DFT results

La3CoSn intermetallic [Pm-3m] | PBEsol | lattice constant a 5.209 Å | density 6.983 g/cm³ | mean distance to the nearest neighbour 2.820 Å
cubic CaF2, uniaxially strained by -1.5% along [110] | HSE06 | theoretical smallest direct gap 9.723 eV; vs experimental value: unstrained CaF2 (Fm-3m): smallest direct gap 12.1 eV (far-UV reflectance)
Pt2Ag intermetallic [P-3m1] | HSE06 | density of states within about 0.2 eV of the Fermi level 0.666 states/eV per atom | mean Fermi velocity 6.553 10⁵ m/s
wurtzite SiGe [P63mc], at 2 GPa | Tersoff (force field) (remark: without LO-TO splitting) | top optical phonon 459 cm-1; vs experimental value: Si0.5Ge0.5 (diamond-type random alloy, Fd-3m): highest zone-centre phonon 490 cm⁻¹ (film, 300 K, Raman scattering)
CuC4N2H4Cl2 [C2/m] | HSE06+D3(BJ) | theoretical band gap 2.90 eV
O2SSc2 [P-3m1], uniaxially strained by -4.5% along [0001] | PBEsol | theoretical smallest direct gap 2.919 eV
strontium titanium gallium nitride (Sr2TiGaN) [P4/mmm] | SevenNet-l3i5 (machine-learned potential) | bulk modulus 55 GPa
ordered Sn0.1Ge0.9 [I-4m2] | GFN1-xTB (tight binding) | density of states within about 0.2 eV of the Fermi level 0.033 states/eV per atom
platinum palladium silicide (PtPdSi4) [P4/mmm], at a pressure of 10 GPa | HSE06 | lowest optical phonon at the zone centre (negative if imaginary) 77.16 cm⁻¹
GeSb2S2Te2 [R3m] | rVV10 | lowest optical phonon at the zone centre (negative if imaginary) 27.05 cm⁻¹
ordered Cd0.2Zn0.8Se0.4Te0.6 [R3m], uniaxially strained by +2% along [1-100] | PBEsol | lowest optical phonon at the zone centre (negative if imaginary) 24.87 cm⁻¹
ScZn4Al intermetallic [F-43m] | PBEsol | density of states within about 0.2 eV of the Fermi level 0.487 states/eV per atom | elastic constant C11 96.94 GPa | elastic constant C12 81.80 GPa | elastic constant C44 -6.96 GPa
WNbMoAl [P4mm] | WC | theoretical band gap 0.00 eV
Ge3O8Ti [C2/m] | r²SCAN (remark: without LO-TO splitting) | top optical phonon 837 cm-1
Al3As2Sb [P3m1], +2% biaxial strain in the (0001) plane | MS2 | volume 25.7 Å³/atom
calcium vanadium oxide (CaV2O4) [Fd-3m] | r²SCAN | net moment 0.57 μB/atom
platinum antimonide (PtSb2) [Fm-3m] | WC | density of states within about 0.2 eV of the Fermi level 0.335 states/eV per atom
LaNPdSi [P4/nmm] | optB88-vdW | density of states within about 0.2 eV of the Fermi level 0.418 states/eV per atom
titanium vanadium silicide (TiV2Si2) [P4/mbm] | PBEsol (remark: without LO-TO splitting) | top optical phonon 509 cm-1
PtCuAl2 intermetallic [Fm-3m] | HSE06 | theoretical band gap 0.00 eV
InTe [Fm-3m], -1.2% biaxial strain in the (111) plane | r²SCAN | lowest optical phonon at the zone centre (negative if imaginary) 83.20 cm⁻¹
LuAgSSe [R-3m] | r²SCAN | lowest optical phonon at the zone centre (negative if imaginary) 48.12 cm⁻¹ | mean electronic relative permittivity 7.585 | long-wavelength refractive index (mean over directions) 2.754
ordered Hg0.75Zn0.25Te [I-42m] | PBEsol | shear modulus (Hill average) 16.15 GPa | Young's modulus (Hill average) 43.15 GPa | elastic constant C11 56.67 GPa | elastic constant C12 37.59 GPa | elastic constant C13 37.60 GPa | elastic constant C33 56.48 GPa
ruthenium palladium nickel germanide (RuPd2NiGe2) [P-4m2], uniaxial ε_[001] = +1.5%, ε⊥ = 0 | LDA | density of states within about 0.2 eV of the Fermi level 0.791 states/eV per atom
HfAu3 [I4/mmm] | PBEsol | volume 17.6 Å³/atom
copper zinc hafnium sulfide (Cu2ZnHfS4) [I-42m] | LDA (remark: doubtful: it includes the strain energy of another functional's geometry) | energy of formation -0.87 eV/atom
B2NP [I-42d] | GFN1-xTB (tight binding) | theoretical smallest direct gap 2.902 eV
ordered Mg0.5Cd0.25Zn0.25O [Pmmm] | r²SCAN+rVV10 | mean electron mass 0.25 m_e
silver indium gallium sulfide (Ag3In2GaS6) [C2/m] | PBEsol (remark: doubtful: it relaxed to a cell whose proportions differ from the given one's by over 8%) | theoretical band gap 0.90 eV
ordered CrSe1.5S0.5 [Cm] | TASK (remark: doubtful: the cells may be in different spin or electronic states, so their differences needn't come from the stated change) | net moment 0.67 μB/atom
B3NP2 [Imm2] | PBEsol0 | theoretical band gap 2.14 eV
strontium lead sulfide (SrPbS2) [P4/mmm] | LDA | hole mass (harmonic mean over directions) 0.114 m_e